Simulation summary

Calculations on TaNbAsN (Pc) with PET-OMat-S (machine-learned potential) yield a lowest optical phonon at the zone centre (negative if imaginary) of 111.2 cm⁻¹.
With PBE+D3(BJ), we obtain for trigonal TiS₂ (P-3m1) (uniaxially strained by +2.4% along [1-100], zero transverse strain) a lowest optical phonon at the zone centre (negative if imaginary) of 149.1 cm⁻¹.
Calculations on monoclinic Gd₂CoSi₂ (C2/m) with PBE+U yield a magnetic moment of 3.0 μB/atom.
With DFT-PBE, we obtain for hexagonal Sc₂GaBi₃ (P-6m2) a formation energy of -0.3 eV/atom.
With PBE0@PBE, we obtain for cubic Na₂S (biaxially strained by +0.5% in the (001) plane) a computed band gap of 4.1 eV.
Calculations on half-Heusler VFeSb with DFT-PBE yield a formation energy of -0.2 eV/atom.
With DFT-PBEsol, we obtain for CdMnSeTe (R3m) (+2% uniaxial strain along [0001]) (remark: not the ground state) a computed band gap of 0.3 eV.
With PET-OMat-S (machine-learned potential), we obtain for trigonal HgZn₃S₄ (P3m1) (biaxially strained by +0.75% in the (0001) plane) a volume of 22 Å³/atom.
With MACE-MPA-0 (machine-learned potential), we obtain for cubic Laves phase YAl₂ (P = 0.5 GPa) a volume of 20 Å³/atom.
Calculations on a two-dimensional (2D) nanosheet of Mo₂S₃Te with WC yield a computed band gap of 1.4 eV.
With PET-MAD-S 1.6 (machine-learned potential), we obtain for monoclinic Zn₂Al₃InSe₈ (C2) a lowest optical phonon at the zone centre (negative if imaginary) of 48.86 cm⁻¹.
Calculations on cubic BaCl2 (Fm-3m) (+0.5% uniaxial strain along [001]) with DFT-PBEsol (remark: without LO-TO splitting) yield a highest zone-center phonon of 164 cm-1.
Calculations on tetragonal MoFeGa (I4mm) (under uniaxial strain of +2.4% in the [001] direction) with SevenNet-0 (machine-learned potential) (remark: doubtful: it relaxed to a cell whose proportions differ from the given one's by over 8%) yield an energy relative to the unstrained cell of 1.741 meV/atom and a uniaxial stress, positive in tension of 1.731 GPa.
With PET-OMat-S (machine-learned potential), we obtain for rhombohedral CdPbSTe (R3m) a lowest optical phonon at the zone centre (negative if imaginary) of 53.66 cm⁻¹.
With DFT-PBE, we obtain for rhombohedral InAlPAs (R3m) a computed smallest direct gap of 0.825 eV.
With DFT-PBE, we obtain for orthorhombic HfZr₂SnO₈ (Amm2) (biaxially strained by +0.5% in the (010) plane) an energy relative to the unstrained cell of 0.272 meV/atom and a mean in-plane stress, positive in tension of 1.020 GPa.
With AM05, we obtain for tetragonal Ni₈In₂Se (P4/mmm) a density of states within about 0.4 eV of the Fermi level of 0.663 states/eV per atom.
Calculations on Sn2TaNb3Ge4Sb2 (I4mm) (on the lattice of Bi2TaNb3Ge4Sb2) with r2SCAN+rVV10 yield a density of states within about 0.4 eV of the Fermi level of 0.328 states/eV per atom.
Calculations on cubic CeB₆ (Pm-3m) with DFT-r2SCAN yield a bulk modulus of 177 GPa. Measurements on it find a bulk modulus of 167 GPa (simple cubic hexaboride, powder, 15 K, synchrotron x-ray diffraction).
With DFT-PBEsol, we obtain for orthorhombic PdNiGe₂ (Pmn2₁) a density of 8.856 g/cm³, a mean distance to the nearest neighbour of 2.406 Å, a lattice constant a of 3.511 Å, a lattice constant b of 5.540 Å, a lattice constant c of 5.985 Å and a mean distance from the Pd site to its 10 nearest neighbours of 2.649 Å.
With PET-MAD-S 1.6+D3(BJ) (machine-learned potential), we obtain for tetragonal K₂TaNbO₆ (P4mm) a volume of 13 Å³/atom.
Calculations on orthorhombic RuCo₂NiSi₈ (Pmmm) with DFT-PBEsol yield a bulk modulus of 187 GPa.
Calculations on ZrC (Fm-3m) (on the lattice of NbC) with MACE-MPA-0 (machine-learned potential) yield a shear modulus (Hill average) of 208.5 GPa, a Young's modulus (Hill average) of 532.1 GPa, an elastic constant C11 of 775.2 GPa, an elastic constant C12 of 206.5 GPa, an elastic constant C44 of 169.1 GPa and a Poisson's ratio (Hill average) of 0.276. As measured, unstrained ZrC (cubic, Fm-3m) has a shear modulus of 170 GPa (polycrystal, 293 K). As measured, unstrained ZrC (cubic, NaCl-type, Fm-3m) has a Young's modulus of 388 GPa. As measured, unstrained ZrC (face-centred cubic, Fm-3m) has a Poisson's ratio of 0.2.
With DFT-PBEsol, we obtain for a two-dimensional (2D) nanosheet of BiSb₅Se₃Te₆ a hole mass (harmonic mean over directions) of 0.387 m_e.
With DFT-PBE, we obtain for zinc-blende GaN (F-43m) a shear modulus (Hill average) of 102.6 GPa, a Young's modulus (Hill average) of 256.8 GPa, an energy relative to the wurtzite structure of 5.37 meV/atom, a Poisson's ratio (Hill average) of 0.251 and a Vickers hardness (empirical estimate) of 15.50 GPa. In experiments on GaN (F-43m), the Knoop hardness is 1830 kgf/mm² (zincblende). In experiments on GaN (F-43m), the Young's modulus is 293 GPa (film, Berkovich nanoindentation). In experiments on GaN (P63mc), the Poisson's ratio is 0.18 (single crystal, 298 K). In experiments on GaN (wurtzite, P63mc), the shear modulus is 121 GPa (single crystal, indentation).
With PBE+D3, we obtain for monoclinic In₂Ge₂O₇ (biaxially strained by +1.2% in the (010) plane) an electron effective mass of 0.21 m_e.
With revPBE, we obtain for PtMg2 (Fm-3m) a density of states within about 0.2 eV of the Fermi level of 0.301 states/eV per atom, a mean Fermi velocity of 9.574 10⁵ m/s, a shear modulus (Hill average) of 24.70 GPa, a Young's modulus (Hill average) of 65.83 GPa, an elastic constant C11 of 104.5 GPa and an elastic constant C12 of 45.91 GPa.
With revPBE+D3(BJ), we obtain for zinc-blende ZnS (uniaxially strained by +2% along [111], zero transverse strain) an energy relative to the unstrained cell of 3.543 meV/atom and a uniaxial stress, positive in tension of 2.840 GPa.
Calculations on rhombohedral Sc₂GaAl₂N₅ (R-3m) with DFT (LDA) yield a hole mass (harmonic mean over directions) of 0.629 m_e.
With DFT-PBE, we obtain for Co2Ag2Cd9 (Fmm2) a magnetic moment of 0.2 μB/atom.
With DFT-r2SCAN, we obtain for a two-dimensional (2D) nanosheet of ZrRe₂O₈ a density of states within about 0.2 eV of the Fermi level of 0.417 states/eV per atom.
With HSE03, we obtain for YScSi2O7 (C2) (+3.6% biaxial strain in the (001) plane, other dimensions held) a computed band gap of 5.9 eV.